{"compound": "Cs5CuSb2", "space_group": "R-3m", "system": "(11-20) surface plane, 9.5 Å film", "method": "hybrid DFT (HSE06)", "E_surf [J/m^2]": 0.2}
{"compound": "RhPt2B", "space_group": "Pmmn", "system": "neutral Rh vacancy defect (VRh), 32-atom cell, from the pure elements", "method": "DFT (PBEsol)", "E_f [eV]": 1.2}
{"compound": "TiSi4TaC6", "space_group": "P3m1", "system": "neutral Ti vacancy defect (VTi), 48-atom cell", "method": "DFT (LDA)", "density of states within about 0.4 eV of the Fermi energy [states/eV per atom]": 0.229}
{"compound": "Ba5Bi2O2", "space_group": "P4/mmm", "method": "DFT (r2SCAN)", "a-axis lattice constant [angstrom]": 5.395, "lattice constant c [angstrom]": 10.67}
{"compound": "InGaPSb", "space_group": "Pmm2", "system": "(100) surface plane, 6.3 Å film", "method": "hybrid DFT (HSE06)", "electron affinity χ [eV]": 4.4}
{"compound": "CdHg2Zn2Se5", "space_group": "I-4m2", "method": "Stillinger-Weber (force field)", "single-crystal elastic constant C44 [GPa]": 26.20, "Poisson's ratio (Voigt–Reuss–Hill average)": 0.315, "longitudinal sound velocity v_l (polycrystalline) [km s⁻¹]": 3.660, "speed of sound (shear waves, polycrystal) [km s⁻¹]": 1.902, "θ_D from the mean sound velocity [K]": 214.5}
{"compound": "Mg5RhAg", "space_group": "P4/mmm", "system": "neutral Mg vacancy defect (VMg) (11-fold site), 28-atom cell, from the pure elements", "method": "mBEEF", "remark": "doubtful: it includes the strain energy of another functional's geometry", "E_f [eV]": 0.6}
{"compound": "KAgF4", "space_group": "I4/mcm", "system": "neutral Ag vacancy defect (VAg), 24-atom cell, from the pure elements", "method": "DFT (PBEsol)", "E_f [eV]": 6.4}
{"compound": "CaLa2CSn", "space_group": "P4/mmm", "system": "neutral Sn vacancy, 30-atom cell, from the pure elements", "method": "DFT (r2SCAN)", "E_f [eV]": 3.7}
{"compound": "GaB4As5", "space_group": "Imm2", "system": "(100) surface plane, 5.2 Å film", "method": "DFT (r2SCAN)", "calculated E_gap [eV]": 0.0}
{"compound": "hcp Ni", "space_group": "P63/mmc", "method": "DFT (r2SCAN)", "density of states within about 0.4 eV of the Fermi energy [states/eV per atom]": 1.423, "spin polarization around the Fermi energy [%]": -79.73, "maximum site-projected spin moment [Bohr magnetons]": 0.739, "lab value": "Ni (Fm-3m): ordered moment = 0.6 μB (for Ni, reduced to saturation at 0 K)"}
{"compound": "Ta5Mo2", "system": "(001) film, about 14 Å thick ({310} on the underlying cubic axes), with Nb for the outermost Ta", "method": "DFT (PBEsol)", "workfunction [eV]": 3.7}
{"compound": "TiNb5Ge3", "space_group": "R3", "method": "MS1", "density of states within about 0.4 eV of the Fermi energy [states/eV per atom]": 0.541}
{"compound": "SrMgP2O7", "space_group": "C2", "method": "HSE06+BSE", "binding energy E_b of the lowest-energy direct exciton [eV]": 0.924, "energy of the first bright exciton [eV]": 6.186, "refractive index at λ = 589 nm from the Bethe–Salpeter equation": 1.739}
{"compound": "Mg2ZrRh", "space_group": "F-43m", "method": "PBEsol+DMFT", "maximum long-time d-shell magnetic moment in the paramagnetic phase [Bohr magnetons]": 0.073, "max. instantaneous d moment [Bohr magnetons]": 1.149}
{"compound": "YBiNb2O8", "space_group": "I-4", "method": "DFT (LDA)", "volume per atom [Å³/atom]": 12}